Crystal & Symmetry & System & Theory & Remark & Result & experiment \\
\hline
B19 AuTi & Pmma, no. 51 & - & TASK & - & density of states within about 0.2 eV of the Fermi energy 0.674 states/eV per atom; avg. Fermi velocity v_F 4.425 10⁵ m/s; spin polarization near the Fermi level 1.32 %; maximum local spin moment 1.173 Bohr magnetons & ordered moment = 0.15 μB (orthorhombic Pmma, for Ti, neutron diffraction) \\
Pb2SiGe2 & Cm & +2% uniaxial strain along [100] & MVS & doubtful: the k-mesh, or the interpolation on it, may be too coarse & density of states within about 0.2 eV of the Fermi energy 0.138 states/eV per atom & - \\
titanium chromium aluminum carbide (Ti3CrAl2C2) & P3m1, no. 156 & - & DFT-PBEsol & doubtful: the average over energy may be far from the value at the Fermi level itself, and can even change the other way & density of states within about 0.2 eV of the Fermi energy 0.432 states/eV per atom & - \\
Hf-Sn-Bi compound Hf6SnBi2 & P-62m, no. 189 & - & DFT-PBEsol & - & density of states within about 0.2 eV of the Fermi energy 0.430 states/eV per atom; polycrystalline shear modulus in the Voigt-Reuss-Hill approximation 36.78 GPa; modulus of elasticity (Hill average) 99.92 GPa; single-crystal elastic constant C11 169.5 GPa; single-crystal elastic constant C12 113.4 GPa; single-crystal elastic constant C13 86.04 GPa & - \\